Benchmark for C7H9AuCl2N (C2/m)

Volume: calculated: r2SCAN+D3(BJ) 11.01 Å³/atom; HSE06+D3 11.45 Å³/atom; r2SCAN+rVV10 10.89 Å³/atom; SevenNet-l3i5+D3(BJ) (machine-learned potential) 10.82 Å³/atom; PET-OMat-S+D3(BJ) (machine-learned potential) 11.21 Å³/atom; rVV10 11.07 Å³/atom | lab: 11.88 Å³/atom (298 K, diffraction)